Crystal; Symmetry; Case; Theory; Mean atomic volume [Å³/atom]; experiment
monoclinic GaLuK2O4; P2/m, no. 10; -; MACE-MPA-0+D3(BJ) (machine-learned potential); 13.7; -
normal spinel Al2MgO4; -; +1.2% uniaxial strain parallel to [111]; GGA-PBEsol; 9.6; unstrained Al2MgO4 (Fd-3m): volume 9.87 Å³/atom (diffraction)
trigonal Ga2InN2As; P3m1, no. 156; at 10 GPa; PET-OMat-S (machine-learned potential); 15.4; -
3R-WS2; -; -; HSE06+D3(BJ); 16.7; volume 17.74 Å³/atom (diffraction)
In4NSbPAs; Cm; -0.75% uniaxial strain along [010]; HSE; 25.2; -
trigonal ScRbGeBr6; P312, no. 149; -; r2SCAN+D3(BJ); 35.3; -
triclinic GaAlIn2Se4; P1, no. 1; under biaxial strain of +0.8% in the (001) plane; GGA-PBEsol; 26.0; -
cubic GaZnCoAg; F-43m, no. 216; -; MS-PBEl; 14.1; -
Hf4Ti4BiAsSb2; Amm2; -; GGA-PBEsol; 19.3; -
HfZrGe2O8; I-4m2; +1.6% biaxial strain in the (100) plane; r²SCAN; 12.0; -
Ti2ZnN; C2/m; -; r²SCAN; 12.9; -
tetragonal Ti2W5Ta; I4/mmm, no. 139; -; HSE; 16.0; -
tetragonal WMoSrBaO8; I-4m2, no. 119; -; WC; 17.9; -
cubic VMo2Ti; F-43m, no. 216; -; HSE12s; 14.8; -
rhombohedral MoWTaC3; R3, no. 146; -; r²SCAN; 10.7; -
orthorhombic Ca8N2P2TeSe; Amm2, no. 38; -; r²SCAN; 23.5; -
tetragonal Pd2CaPSb; I4mm, no. 107; -; MACE-MPA-0 (machine-learned potential); 20.0; -
monoclinic HfS3; P21/m, no. 11; +4.5% uniaxial strain parallel to [010]; rVV10; 21.4; -
Ti6Al3C2N; Cm; -2.4% biaxial strain in the (010) plane; GGA-PBEsol; 12.9; -
rhombohedral Lu2CdSiO6; R-3, no. 148; -; AM05; 11.6; -
rhombohedral Pt2LaSi; R-3m, no. 166; -; GGA-PBEsol; 19.8; -
tetragonal SnLa4S3; I4/mmm, no. 139; -; rev-vdW-DF2; 28.1; -
hexagonal Sc2PBi; P63/mmc, no. 194; at 1.5 GPa; LAK; 22.9; -
monoclinic Bi2S2Te; C2/m, no. 12; -; vdW-DF; 32.2; -